DFT results

Within PBEsol, tetragonal Mg$_2$Pt [I4/mcm] is found to have a ΔE$_f$ of -0.67 eV/atom. As measured, Mg2Pt (I4/mcm) has a formation enthalpy of -195.6 kJ/mol, or -0.6758 eV/atom (powder, 298 K, solution calorimetry in tin).
orthorhombic Mg$_3$HfZr$_2$Ir$_3$Al$_3$ [Imm2] was studied in vdW-DF3-opt1, where its ΔE$_f$ equals -0.65 eV/atom.